First-principles data

C14H4Br10 in #2, at 3 GPa | rVV10 | mean atomic volume 15.2 Å3/atom [measured: C14H4Br10 (P-1) at ambient pressure: volume = 17.65 Å³/atom (273 K, diffraction)]
CuCd2GaTe4 in I-42m | DFT-HSE06 | heat of formation -0.49 eV atom⁻¹
ZrCo2P2 in P-3m1 | DFT-PBEsol | mean atomic volume 13.7 Å3/atom
MoNiAg2Al6 in Amm2 | DFT-PBEsol | mean atomic volume 14.8 Å3/atom
Rh2Sr2GeSi in #99, -3% biaxial strain in the (001) plane | vdW-DF3-opt1 | DOS near EF (about ±0.2 eV) 0.521 states/eV per atom | average in-plane stress (σxx + σyy)/2 (tensile > 0) -4.043 GPa
Au4Ga4Se7Te in P3m1 | r2SCAN+D3(BJ) | D_calc 7.063 g/cm3 | mean nearest-neighbour distance 2.490 angstrom | unit-cell edge length a 4.084 angstrom | c-axis lattice parameter 28.43 angstrom | Au-site bond length averaged over the 4 nearest neighbours 2.454 angstrom
AlPd3Ni3Ti5 in #44, at 9 GPa | DFT-PBEsol | mean atomic volume 13.2 Å3/atom
Pb2HfTiO6 in Fm-3m | DFT-PBEsol | mean atomic volume 12.9 Å3/atom
PtSrAs2 in #63 | DFT-PBEsol | calculated E_gap 0.00 eV
InZn2Nb in #123, on the lattice of NbZn2Al | WC | DOS near EF (about ±0.2 eV) 0.214 states/eV per atom | average vF 7.406 10⁵ m/s
IrPtGe2Si2 in R-3m, -1.2% biaxial strain in the (0001) plane | DFT-r2SCAN | DOS near EF (about ±0.2 eV) 0.201 states/eV per atom | average in-plane stress (σxx + σyy)/2 (tensile > 0) -2.485 GPa
LiNbRhTl in F-43m | EV93 | direction-averaged hole mass mh (harmonic mean) 0.318 m0
C6H8B2O4 in P-1, +1.2% biaxial strain in the (010) plane | r2SCAN+D3(BJ) (remark: doubtful) | direction-averaged hole mass mh (harmonic mean) 1.529 m0
AlAu2F5 in #71 | DFT (LDA) | DOS near EF (about ±0.2 eV) 0.475 states/eV per atom
Ga4CuMn5 in #123 | DFT-PBEsol | heat of formation 0.01 eV atom⁻¹
NiCo2La6 in #162 | PBEsol+DMFT | calculated E_gap 0.00 eV